DFT results

ordered In0.5Ga0.5N(11-20) surface (P3m1), 8.4 Å thick
functional: HSE06@PBE
calculated E_g: 1.70 eV
experimental value: In0.5Ga0.5N (alloy, wurtzite, P63mc): band gap 1.75 eV (film, 295 K, optical absorption)